hexagonal Pb2RbPBr2 (space group P-6m2)
functional: DFT-PBE
volume: 33.5 A^3/atom

rhombohedral silver(I) nitrate (AgNO3) (space group R3c), +2% uniaxial strain along [0001]
functional: DFT-PBEsol
volume: 12.8 A^3/atom
observed: unstrained AgNO3 (Pbca): volume = 12.97 Å³/atom (diffraction)

trigonal Ge2BiGaTe5 (space group P3m1), P3m1 order with 10% unlike pairs
functional: MACE-MPA-0 (machine-learned potential)
remark: doubtful: it includes the strain energy of another functional's geometry
E_form: -0.16 eV per atom

trigonal AlGaN2 (space group P3m1)
functional: DFT-PBEsol
remark: without LO-TO splitting
highest optical phonon frequency at Γ: 699 1/cm